Simulation summary

## RbHI2 (space group I4/mcm)
HSE06+BSE results
ground-state direct-exciton binding energy: 0.719 eV
lowest dipole-allowed exciton energy: 4.142 eV
refractive index at 589 nm including excitonic effects: 2.099

## LuCuSnS3 (space group P2_1/m)
HSE06 results
theoretical energy band gap: 2.0 eV

## AgTi4SnC2 (space group P-6m2)
r2SCAN results
ρ_ph(300 K) in the ab plane: 29.49 uOhm cm
300 K lattice-scattering resistivity along c: 116.3 uOhm cm
electron-phonon interaction constant lambda: 0.515
mean free path of electrons at 300 K: 5.726 nm

## MgCd3HgO5 (space group P1)
r2SCAN results
formation energy: -1.3 eV/atom

## K2SrSiO4 (space group I-42m)
MACE-MPA-0 (machine-learned potential) results
lowest optical-branch frequency at the BZ center (negative for an imaginary mode): 30.49 cm^-1

## MgHfN2 (space group P3m1)
r2SCAN results
theoretical energy band gap: 2.8 eV

## Zn4SeTe3 (space group Amm2)
PBEsol results
remark: without LO-TO splitting
maximum zone-center phonon frequency (no LO-TO splitting): 196 cm^-1

## InGa3As3N (space group Pm), +3.6% uniaxial strain along [001], other dimensions held
PBEsol results
remark: without LO-TO splitting
maximum zone-center phonon frequency (no LO-TO splitting): 533 cm^-1

## Ba2ScLiO4 (space group P4/mmm)
r2SCAN+D3(BJ)-ATM results
total (electronic + ionic) dielectric constant: 21

## GaAlN2 (space group R3m)
HSE06 results
theoretical energy band gap: 4.0 eV

## LaRu2GeAs (space group I4mm)
PET-OMat-S (machine-learned potential) results
G_Hill: 66.15 GPa
VRH Young's modulus: 166.6 GPa
C11: 215.3 GPa
C12: 94.56 GPa
C13: 69.72 GPa
C33: 157.2 GPa

## MoCo2 (space group Immm), +3% biaxial strain in the (001) plane
PET-OMat-S (machine-learned potential) results
remark: without LO-TO splitting
maximum zone-center phonon frequency (no LO-TO splitting): 223 cm^-1

## HgGa4Sb4Te (space group R3m), +2% uniaxial strain along [11-20]
PET-OMat-S (machine-learned potential) results
remark: without LO-TO splitting
maximum zone-center phonon frequency (no LO-TO splitting): 207 cm^-1

## CoNiAl2 (space group P4/mmm), on the lattice of CoNiZn2
PBEsol+DMFT results
largest long-lived d-shell local moment in the paramagnetic state: 0.324 μB
largest instantaneous d-shell moment m_inst: 1.337 μB
QP mass enhancement: 1.493

## Al2AsP (space group C222)
PET-OMat-S (machine-learned potential) results
formation energy: -0.6 eV/atom

## V2Nb5 (space group R-3m)
PBEsol results
electronic density of states near the Fermi level (within about 0.2 eV): 1.481 states/eV per atom

## TiNbAs (space group P4/nmm)
PBEsol results
lowest optical-branch frequency at the BZ center (negative for an imaginary mode): 113.6 cm^-1

## NbTiMn4 (space group F-43m)
PBEsol results
lowest optical-branch frequency at the BZ center (negative for an imaginary mode): 158.2 cm^-1

## NiAl7 (space group C2/m)
PET-OMat-S (machine-learned potential) results
formation energy: -0.1 eV/atom

## Pd6Au2Mg3Cd (space group I4mm)
rev-vdW-DF2 results
electronic density of states near the Fermi level (within about 0.4 eV): 0.298 states/eV per atom

## CO2 (space group C2)
HSE06 results
remark: doubtful: it includes the strain energy of another functional's geometry
formation energy: -0.9 eV/atom

## β-SiC
OFR2 results
volume per atom: 10 Å³/atom
experiment: volume = 10.35 Å³/atom (diffraction)

## CuNb2S5O (space group P1), +4.5% uniaxial strain along [010]
r2SCAN results
remark: doubtful: two programs disagree under PBEsol
min. O–1NN distance: 1.849 Å

## L12 ZrRh3 (space group Pm-3m)
r2SCAN results
lowest optical-branch frequency at the BZ center (negative for an imaginary mode): 153.7 cm^-1

## Be2Si (space group Fm-3m)
vdW-DF2 results
lowest optical-branch frequency at the BZ center (negative for an imaginary mode): 318.5 cm^-1

## Ba2Sr2SbBr5 (space group Immm)
r2SCAN results
mean nearest-neighbour (NN) distance of barium for a coordination number of 6: 3.348 Å

## Ba2IrH5 (space group I4mm)
HSE06 results
theoretical energy band gap: 0.8 eV

## HfIn2 (space group P4/mmm)
PBEsol results
volume per atom: 23 Å³/atom

## SrCa2O3 (space group Immm)
r2SCAN results
lowest optical-branch frequency at the BZ center (negative for an imaginary mode): -191.1 cm^-1
mean clamped-ion dielectric constant: 3.525
n_avg (long-wavelength limit, mean over directions): 1.878

## InAl2BN4 (space group P-42m), +3.6% uniaxial strain along [001]
HSE06 results
theoretical min. direct gap: 3.411 eV

## CaLaNi (space group I4mm)
PBEsol results
lowest optical-branch frequency at the BZ center (negative for an imaginary mode): 74.05 cm^-1
ρ_ph(300 K) in the ab plane: 64.55 uOhm cm
300 K lattice-scattering resistivity along c: 108.5 uOhm cm
electron-phonon interaction constant lambda: 0.663
mean free path of electrons at 300 K: 2.172 nm

## ZrRuS (space group F-43m)
PET-OMat-S (machine-learned potential) results
polycrystalline P-wave velocity: 5.572 km s⁻¹
transverse acoustic velocity v_T in polycrystalline form: 3.006 km s⁻¹
θ_D^el: 383.7 K